DFT results

1. AlB2-type YB<sub>2</sub>, uniaxial strain ε = -1.5% along [1-100]: rSCAN mean atomic volume 11.9 Å^3/atom; vs experiment: unstrained YB2 (P6/mmm): volume = 11.98 Å³/atom (diffraction)
2. tetragonal HfO<sub>2</sub>: revTPSS computed lowest direct band-gap energy E<sub>dir</sub> 4.753 eV; vs experiment: HfO2 (phase not stated): smallest direct gap = 5.9 eV
3. PbGeO4 (Cmmm): SevenNet-0 (machine-learned potential) bulk modulus B<sub>0</sub> 142 GPa
4. CsCl-type CsBr (Pm-3m): SCAN (remark: doubtful: it includes the strain energy of another functional's geometry) formation energy per atom -2.11 eV/atom; vs experiment: formation enthalpy = -405.6 kJ/mol (single crystal, 298.15 K)
5. TiMoAgCu<sub>2</sub> (I4mm): LDA density of electronic states g(E) within roughly 0.2 eV on either side of the Fermi level 0.926 states/eV per atom
6. Fe<sub>2</sub>Pt<sub>3</sub>Ni<sub>3</sub> (Cmmm), under 20 GPa: PBE magnetic moment per atom 1.18 μB per atom
7. ordered Hg<sub>0.5</sub>Zn<sub>0.5</sub>Te (P3m1), uniaxial strain ε = +1.5% along [0001]: PBEsol (remark: without LO-TO splitting) ω<sub>max</sub>(Γ) 168 cm^-1
8. Mo6PtNi (P4/mmm): vdW-DF-cx mean atomic volume 14.7 Å^3/atom
9. HfN (Fm-3m), with the lattice vectors of InN: PET-OMAD-S (machine-learned potential) (remark: without LO-TO splitting) ω<sub>max</sub>(Γ) 426 cm^-1
10. CuCo<sub>2</sub>AlO<sub>4</sub> (C2/m), under 3 GPa: PBE maximum distance from Cu to its first-shell neighbors 1.906 Å, relative volume change -1.691 %
11. CoAgAl (P3m1): PBE (remark: doubtful) basal-plane ρλ 10.51 10⁻¹⁶ Ω m²
12. Pt4GeSi (P-6m2), on the lattice of Ni4GeSi: PBE density of electronic states g(E) within roughly 0.2 eV on either side of the Fermi level 0.391 states/eV per atom
13. WO<sub>3</sub> (P-42<sub>1</sub>m): r2SCAN computed lowest direct band-gap energy E<sub>dir</sub> 1.654 eV; vs experiment: WO3 (P21/c): smallest direct gap = 3.5 eV (direct optical gap, photoelectrochemical)
14. ordered AlAs<sub>0.6</sub>Sb<sub>0.4</sub> (R3m): PBEsol electron effective mass 0.10 m₀
15. Re2Ag (Fmmm): PET-OMAD-S (machine-learned potential) minimum optical phonon frequency ω<sub>min</sub> at the Γ point (imaginary modes negative) -61.90 cm^-1
16. Bi<sub>2</sub>Sr<sub>2</sub>CdCu<sub>2</sub>O<sub>8</sub> (I4/mmm): LDA mean atomic volume 13.5 Å^3/atom
17. PtP<sub>2</sub> (Pa-3), with the lattice vectors of PtAs<sub>2</sub>: MACE-MPA-0 (machine-learned potential) longitudinal sound speed in the polycrystalline material 4.838 km s⁻¹, isotropic aggregate V<sub>S</sub> 3.282 km s⁻¹, Debye temperature from elastic constants 403.8 K
18. CsCl-type HgMn (Pm-3m): PBEsol formation energy per atom 0.27 eV/atom; vs experiment: formation enthalpy = -1 kcal/mol
19. ZnAl<sub>2</sub>O<sub>4</sub> (Fd-3m), with the lattice vectors of ZnGa<sub>2</sub>O<sub>4</sub>: HSE06 computed lowest direct band-gap energy E<sub>dir</sub> 5.148 eV
20. fluorite CdF<sub>2</sub>, under 4 GPa: rSCAN electron effective mass 0.39 m₀; vs experiment: CdF2 (Fm-3m) at ambient pressure: electron mass = 0.4 m_e
21. Ba<sub>2</sub>FeNbO<sub>6</sub> (P4/mmm), initial space group Amm2: SCAN (remark: doubtful: it includes the strain energy of another functional's geometry) relative energy vs. the P4/mmm polymorph -0.01 meV/atom
22. MgS (P6<sub>3</sub>mc), biaxially strained by -1.2% in the (0001) plane: PBE+D3 energy difference ΔE with respect to the unstrained lattice 2.117 meV/atom, mean in-plane normal stress in the tension-positive convention -1.237 GPa
23. PbZnSe2 (R-3m), on the lattice of PbCdSe2: PBEsol avg. NN distance r<sub>NN</sub> 2.861 Å, average distance from the Zn site to its 6 nearest neighbors 2.779 Å
24. ordered Cs<sub>0.5</sub>Li<sub>1.5</sub>O (P-3m1): PBEsol (remark: doubtful) hole effective mass (harmonic mean over directions) 4.747 m₀